{"formula": "Ga₃AlAs₃Sb", "sg": "Cm, #8", "xc": "PBEsol", "energy of formation [eV per atom]": -0.27}
{"formula": "magnesium germanium nitride (MgGeN₂)", "sg": "P3m1, #156", "case": "(0001) plane strained biaxially by +2%", "xc": "PBE+D3(BJ)", "calculated band gap [eV]": 0.00, "observed": "MgGeN2 (Pna21): band gap 4.28 eV (film, optical transmittance)"}
{"formula": "SbB₂As₃", "sg": "P6̄m2, #187", "case": "(0001) plane strained biaxially by +1%", "xc": "PBE+D3(BJ)", "lattice constant a [Å]": 3.476, "lattice constant c [Å]": 24.26, "density [g/cm³]": 4.817, "strain normal to the (0001) plane [%]": -0.194}
{"formula": "Sc2Te3", "sg": "C2/c", "case": "+3% biaxial strain in the (001) plane, other dimensions held", "xc": "PBEsol", "lowest optical phonon at the zone centre (negative if imaginary) [cm⁻¹]": 61.42}
{"formula": "TiTaNbCo₉", "sg": "P4mm, #99", "case": "(100) plane strained biaxially by +0.8%", "xc": "PBE", "density of states within about 0.4 eV of the Fermi level [states/eV per atom]": 1.208, "energy relative to the unstrained cell [meV/atom]": 1.532, "mean in-plane stress, positive in tension [GPa]": 2.782}
{"formula": "BAl₃P₂As₂", "sg": "Pmm2, #25", "xc": "MS2", "remark": "doubtful", "mean electron mass [electron masses]": 0.33}
{"formula": "TaNbP2", "sg": "C2", "case": "Imm2 order", "xc": "PBEsol", "density [g/cm³]": 8.997, "mean distance to the nearest neighbour [Å]": 2.513}
{"formula": "SnSb₂Se₂Te₂", "case": "2D sheet, ε = +3.2% along the shortest lattice translation, zero transverse strain", "xc": "PET-OMAD-S (machine-learned potential)", "energy relative to the unstrained cell [meV/atom]": 3.593, "uniaxial stress, positive in tension [N/m]": 1.619}